First-principles data

Q: What does HISS give for ditantalum silicide (I4/mcm)?
A: The volume is 16 Å³ per atom.

Q: What does LDA give for Cu2 Ta1 (Fd-3m)?
A: The density of states within about 0.2 eV of the Fermi level is 1.695 states/eV per atom.

Q: What does PBEsol give for HgPt5Pd2 (I4/mmm)?
A: The density of states within about 0.2 eV of the Fermi level is 1.298 states/eV per atom.

Task: estimate the BEEF-vdW result for barium nickelate (P6_3mc).
Answer: volume 14 Å³ per atom
When BaNiO3 (P63mc) is measured, the volume is 13.20 Å³/atom (diffraction).

Task: estimate the r²SCAN+D3(BJ) result for C2H6Cd (P2_1/c).
Answer: hole mass (harmonic mean over directions) 1.371 m_e

Task: estimate the WC result for Al1 Cr2 O6 Sc1 (R3).
Answer: net moment 0.6 μB per atom

Q: What does HSE06 give for Al3 Fe4 Mn1 (P4/mmm) (under uniaxial strain of -1% in the [001] direction)?
A: The volume is 14 Å³ per atom.

Task: estimate the r²SCAN+rVV10 result for ilmenite-type manganese metagermanate (R-3) (under biaxial strain of -1.5% in the (0001) plane, other dimensions fixed).
Answer: theoretical smallest direct gap 2.280 eV